Calculated properties

Crystal	Symmetry	System	Method	Calculated band-gap energy [eV]	experiment
tetragonal MgCdGe2P4	I-4, #82	biaxially strained by -1.2% in the (001) plane	HSE06@PBE	2.24	-
Ga8P3NAs4	R3m	+1.5% biaxial strain in the (0001) plane	DFT (PBEsol)	0.00	-
monoclinic ordered W0.2Mo0.8S2	Cm, #8	biaxially strained by +3% in the (100) plane	hybrid DFT (HSE06)	1.37	W0.2Mo0.8S2 (alloy): optical gap = 1.82 eV (band-gap emission energy, mechanically exfoliated monolayer, photoluminescence)
trigonal InGaNAs	P3m1, #156	biaxially strained by -1% in the (11-20) plane	DFT (r2SCAN)	0.00	-
rhombohedral ordered AlP0.5As0.5	R3m, #160	-	DFT (r2SCAN)	1.72	-
4H-silicon carbide	-	biaxially strained by -1.5% in the (0001) plane	GW (G0W0@PBEsol)	3.01	unstrained SiC (4H polytype, P63mc): band gap = 3.26 eV
hexagonal AlB5N6	P-62m, #189	-	GFN1-xTB (tight binding)	2.04	-
orthorhombic ordered Zr0.5Hf0.5O2	Pnc2, #30	at the lattice parameters of ZrTiO4	DFT (r2SCAN)	5.14	-
triclinic SnSiGeO6	P1, #1	-	rev-vdW-DF2	3.03	-
1T-HfSe2	P-3m1	-	optB88-vdW	0.58	band gap = 1.13 eV (1T octahedral layered)
tetragonal Sr2HfZrO6	P4mm, #99	-	HSE06@PBE	5.38	-
monoclinic CdZn3STe3	Pm, #6	biaxially strained by +1% in the (001) plane	HSE06@PBE	1.51	-
tetragonal PrBi2O4I	P4/mmm, #123	-	PBE+U	1.04	-
orthorhombic Sr2PdO3	Immm, #71	uniaxial strain ε = -1% along [001]	DFT (PBEsol)	0.19	-
cubic perovskite strontium stannate	-	-	PBE0	3.88	SrSnO3 (orthorhombic perovskite, Pnma): band gap = 4.27 eV (indirect)
trigonal NbSeTe	P3m1, #156	biaxially strained by -2.4% in the (0001) plane	PBE+D3(BJ)	0.00	-